First-principles data

Task: estimate the GGA-PBE result for zincblende indium antimonide (8 GPa).
Answer: unit cell dimension a 6.313 Å, ρ_calc 6.245 g/cc, average nearest-neighbor distance 2.734 Å, minimum distance from In to its nearest neighbors 2.734 Å, longest In–X distance (X = first-shell neighbor) 2.734 Å and ΔV/V -14.06 %
As measured, InSb (F-43m) at ambient pressure has a = 6.478 Å (300 K). As measured, InSb (cubic, F-43m) at ambient pressure has a density of 5.775 g/cm³ (300 K).

Q: What does r²SCAN give for the tantalum tin sulfide TaSnS2 (space group P63/mmc)?
A: The unit cell dimension a is 3.327 Å, the c lattice constant is 17.52 Å, the ρ_calc is 7.196 g/cc, the average nearest-neighbor distance is 2.559 Å, the minimum distance from S to its nearest neighbors is 2.471 Å and the longest S–X distance (X = first-shell neighbor) is 2.471 Å.
As measured, it has a = 3.28 Å (powder, X-ray diffraction) and a density of 7.31 g/cm³ (density from cell, neutron powder diffraction).

Task: estimate the GGA-PBEsol result for ordered Hf0.75Zr0.25O2 (space group I-42m).
Answer: unit cell dimension a 5.052 Å, c lattice constant 10.29 Å, ρ_calc 9.541 g/cc and average nearest-neighbor distance 2.070 Å

Task: estimate the GGA-PBE result for the Ta-Nb-Ti-Co compound TaNb2TiCo8 (space group P3m1) (ε_[0001] = +0.5%, uniaxial).
Answer: unit cell dimension a 4.747 Å, c lattice constant 7.741 Å, ρ_calc 9.740 g/cc, average nearest-neighbor distance 2.487 Å, minimum distance from Ti to its nearest neighbors 2.759 Å and longest Ti–X distance (X = first-shell neighbor) 2.903 Å

Q: What does GGA-PBEsol give for the tantalum niobium oxide TaNbO5 (space group P21/m) ((001)-plane biaxial strain: -3%)?
A: The unit cell dimension a is 3.783 Å, the unit-cell edge length b is 3.717 Å, the c lattice constant is 13.28 Å, the ρ_calc is 6.293 g/cc, the average nearest-neighbor distance is 1.900 Å and the minimum distance from O to its nearest neighbors is 1.862 Å.

Task: estimate the GGA-PBEsol result for magnesium germanium nitride (space group P3m1).
Answer: unit cell dimension a 3.209 Å, c lattice constant 5.369 Å, ρ_calc 4.333 g/cc, average nearest-neighbor distance 1.875 Å, minimum distance from Mg to its nearest neighbors 1.987 Å and longest Mg–X distance (X = first-shell neighbor) 2.148 Å
Experimentally, MgGeN2 (Pna21) has a density of 4.41 g/cm³ (X-ray density, X-ray powder diffraction).

Task: estimate the GGA-PBEsol result for gamma-Zn3P2O8.
Answer: unit cell dimension a 5.041 Å, unit-cell edge length b 8.442 Å, c lattice constant 8.674 Å, ρ_calc 4.001 g/cc, average nearest-neighbor distance 1.640 Å and lattice angle β of the conventional cell 119.8 deg
Experiment gives Zn3P2O8 (monoclinic) a density of 4 g/cm³ (288 K).

Q: What does r²SCAN give for L12 TaIr3?
A: The unit cell dimension a is 3.905 Å, the ρ_calc is 21.13 g/cc and the average nearest-neighbor distance is 2.761 Å.
Experiment gives TaIr3 (Pm-3m) a = 3.886 Å (diffraction) and a density of 20.6 g/cm³ (approximate).

Q: What does GGA-PBEsol give for L10 NiFe (space group P4/mmm) (ε_[001] = -0.8%, uniaxial)?
A: The unit cell dimension a is 2.474 Å, the c lattice constant is 3.505 Å, the ρ_calc is 8.863 g/cc, the average nearest-neighbor distance is 2.474 Å, the minimum distance from Fe to its nearest neighbors is 2.474 Å and the longest Fe–X distance (X = first-shell neighbor) is 2.476 Å.
Measurements on unstrained NiFe (tetrataenite, P4/mmm) find a = 2.533, c = 3.582 Å (X-ray diffraction) and a density of 8.28 g/cm³.

Task: estimate the GGA-PBE result for MnRuO3 (space group R3c) (+1% biaxial strain in the (0001) plane).
Answer: unit cell dimension a 5.057 Å, c lattice constant 14.10 Å, ρ_calc 6.506 g/cc, average nearest-neighbor distance 1.970 Å, minimum distance from O to its nearest neighbors 1.951 Å and longest O–X distance (X = first-shell neighbor) 2.115 Å

Q: What does rev-vdW-DF2 give for GeWS3Se (space group P3m1) (3 GPa)?
A: The unit cell dimension a is 3.349 Å, the c lattice constant is 11.39 Å, the ρ_calc is 6.478 g/cc, the average nearest-neighbor distance is 2.434 Å and the average of the 6 shortest interatomic distances from the Ge site is 2.449 Å.

Q: What does GGA-PBE give for Al4Ga3As7 (space group R3m) (R3m order with 14% unlike pairs)?
A: The unit cell dimension a is 4.059 Å, the c lattice constant is 69.56 Å, the ρ_calc is 4.224 g/cc and the average nearest-neighbor distance is 2.484 Å.